Within PBEsol, Ni3Fe (space group Fm-3m, No. 225) is found to have a magnetization M of 1.1 μB per atom. Experiment gives Ni3Fe (Pm-3m) a saturation moment per atom of 1.183 μB (magnetic induction).
Fe2VSi2 (space group Pbcm) was studied in PBE, where its magnetization M equals 0.5 μB per atom.